Within DFT (PBEsol), Ca$_{2}$ZnNBi (P2$_{1}$/m) is found to have a density of states within about 0.4 eV of the Fermi energy of 0.171 states/eV per atom, a G$_{Hill}$ of 29.34 GPa, a Young's modulus (Voigt–Reuss–Hill average) of 73.85 GPa, a ν$_{VRH}$ of 0.259, an isotropic aggregate V$_{P}$ of 4.029 km/s and a shear sound speed (polycrystalline) of 2.299 km/s.
Within DFT (PBEsol), Zn substituting for Mn in MnAu5Al (P4/mmm) (1 in 4) is found to have a density of states within about 0.4 eV of the Fermi energy of 0.361 states/eV per atom, a spin polarisation of the electronic states near the Fermi level of -5.86 %, a total magnetization of the cell of 4.314 Bohr magnetons and a highest spin magnetic moment among all atomic sites of 4.235 Bohr magnetons.
Within TM, AlGa$_{4}$Ni (I4/mcm) (remark: doubtful) is found to have a density of states within about 0.4 eV of the Fermi energy of 0.224 states/eV per atom.
Within DFT (PBEsol), Pd$_{12}$Se$_{15}$Cl (Pm) is found to have a density of states within about 0.4 eV of the Fermi energy of 0.528 states/eV per atom.
Within DFT-LDA, Zr substituting for Ti in L12 TiPt3 (Pm-3m) (25% Zr) is found to have a density of states within about 0.4 eV of the Fermi energy of 0.649 states/eV per atom.
Within vdW-DF-cx, Ni$_{4}$CaSr$_{7}$ (P1) is found to have a density of states within about 0.4 eV of the Fermi energy of 0.873 states/eV per atom.
Within BEEF-vdW, a gold substitutional on ruthenium (Au$_\text{Ru}$) in Zn$_{2}$Ru$_{2}$CaB (P4/mmm) (1 in 8) is found to have a density of states within about 0.4 eV of the Fermi energy of 0.503 states/eV per atom.
Within rVV10, Te substituting for Br (site 1 of 3) in ZrIBr2 (Amm2) (1 in 16) is found to have a density of states within about 0.4 eV of the Fermi energy of 0.419 states/eV per atom.
Within r2SCAN meta-GGA, a neutral gold antisite on the chromium site (Au$_\text{Cr}$) in Au$_{3}$Cr (I4/mmm) (32-atom cell) is found to have a density of states within about 0.4 eV of the Fermi energy of 0.285 states/eV per atom, a spin polarisation of the electronic states near the Fermi level of -0.26 %, a total magnetization of the cell of 4.744 Bohr magnetons and a highest spin magnetic moment among all atomic sites of 3.971 Bohr magnetons.
Within r2SCAN meta-GGA, an arsenic substitutional on sulfur (As$_\text{S}$) in CuAg$_{2}$SbS$_{4}$ (I$\bar{4}$2m) (1 in 16) is found to have a density of states within about 0.4 eV of the Fermi energy of 0.223 states/eV per atom.
NiMnSTe (R3m) was studied in DFT-LDA, where its density of states within about 0.4 eV of the Fermi energy equals 0.597 states/eV per atom, its spin polarisation of the electronic states near the Fermi level equals 29.67 % and its highest spin magnetic moment among all atomic sites equals 3.469 Bohr magnetons.
Pt$_{3}$MnSr$_{2}$Si$_{4}$ (C222) was studied in r2SCAN meta-GGA, where its density of states within about 0.4 eV of the Fermi energy equals 0.425 states/eV per atom, its spin polarisation of the electronic states near the Fermi level equals 1.66 % and its highest spin magnetic moment among all atomic sites equals 3.671 Bohr magnetons.
An indium substitutional on tin (In$_\text{Sn}$) in L21 SnRu$_{2}$Zr (1 in 8) was studied in OFR2, where its density of states within about 0.4 eV of the Fermi energy equals 0.281 states/eV per atom.
A neutral B interstitial in Sc2Co3Al (R-3m) (24-atom cell) was studied in DFT (PBEsol), where its density of states within about 0.4 eV of the Fermi energy equals 0.938 states/eV per atom.
Within rev-vdW-DF2, Ga$_{3}$Zn$_{4}$PdLa$_{2}$ (P$\bar{4}$m2) is found to have a density of states within about 0.4 eV of the Fermi energy of 0.444 states/eV per atom.
Within HSE06 hybrid DFT, Ba3Sc2ZrO9 (P-3m1) is found to have a density of states within about 0.4 eV of the Fermi energy of 0.592 states/eV per atom.
Within DFT (PBEsol), a neutral gold vacancy (V$_\text{Au}$) (site 2 of 4) in Au$_{6}$TiY (Pmm2) (32-atom cell) is found to have a density of states within about 0.4 eV of the Fermi energy of 0.526 states/eV per atom.
Within rev-vdW-DF2, a bismuth substitutional on tellurium (Bi$_\text{Te}$) in TiHfSe$_{3}$Te (P3m1) (1 in 4) is found to have a density of states within about 0.4 eV of the Fermi energy of 0.433 states/eV per atom.
Within MS-PBEl, SrPtAuIn (R3m) is found to have a density of states within about 0.4 eV of the Fermi energy of 0.397 states/eV per atom.
Within r2SCAN meta-GGA, face-centered cubic nickel is found to have a density of states within about 0.4 eV of the Fermi energy of 1.191 states/eV per atom, a spin polarisation of the electronic states near the Fermi level of -76.21 % and a highest spin magnetic moment among all atomic sites of 0.825 Bohr magnetons. As measured, it has an ordered moment of 0.62 μB (for Ni, neutron scattering).
A magnesium substitutional on titanium (Mg$_\text{Ti}$) in HfGa2-type Al$_{2}$Ti (25% Mg) was studied in r2SCAN meta-GGA, where its density of states within about 0.4 eV of the Fermi energy equals 0.397 states/eV per atom.
Within MVS, a neutral carbon vacancy (V$_\text{C}$) (site 2 of 2) in Zr$_{8}$C$_{4}$N$_{3}$O (R$\bar{3}$m) (32-atom cell) is found to have a density of states within about 0.4 eV of the Fermi energy of 0.275 states/eV per atom.
Within HSE06 hybrid DFT, Ag substituting for Zn in Ca2ZnGa4Al3 (P-4m2) (1 in 4) is found to have a density of states within about 0.4 eV of the Fermi energy of 0.185 states/eV per atom.
In$_{4}$Pd$_{3}$Pt (R3) was studied in HSE06 hybrid DFT, where its density of states within about 0.4 eV of the Fermi energy equals 0.242 states/eV per atom.
Within AM05, Nb2Mo2C3 (C2/m) is found to have a density of states within about 0.4 eV of the Fermi energy of 0.424 states/eV per atom.
A germanium substitutional on platinum (Ge$_\text{Pt}$) (next to 11 Pt and 1 Ti) in Pt$_{8}$Ti (I4/mmm) (2.5% Ge) was studied in HSE06 hybrid DFT, where its density of states within about 0.4 eV of the Fermi energy equals 0.628 states/eV per atom.
Within r2SCAN+rVV10, 1T-NbS2 (P-3m1) is found to have a density of states within about 0.4 eV of the Fermi energy of 0.520 states/eV per atom.
Within N12, GaTa$_{2}$Hf$_{2}$Si (C2) is found to have a density of states within about 0.4 eV of the Fermi energy of 0.475 states/eV per atom and a mixing enthalpy with respect to Ima2 HfTaGa and Ima2 HfTaSi of -6.168 meV atom⁻¹.
Within r2SCAN meta-GGA, IrV$_{2}$Ti (F$\bar{4}$3m) is found to have a density of states within about 0.4 eV of the Fermi energy of 0.825 states/eV per atom.
Within HSE12, Zr$_{3}$HfN (Pm$\bar{3}$m) is found to have a density of states within about 0.4 eV of the Fermi energy of 0.615 states/eV per atom.
Within N12, a neutral silicon vacancy (V$_\text{Si}$) (site 3 of 4) in Mo$_{2}$Ti$_{3}$Si$_{3}$ (Amm2) (32-atom cell) is found to have a density of states within about 0.4 eV of the Fermi energy of 0.826 states/eV per atom.
A neutral boron antisite on the nitrogen site (B$_\text{N}$) in Rh$_{2}$SrB$_{2}$N (I4/mmm) (30-atom cell) was studied in DFT-LDA, where its density of states within about 0.4 eV of the Fermi energy equals 0.339 states/eV per atom.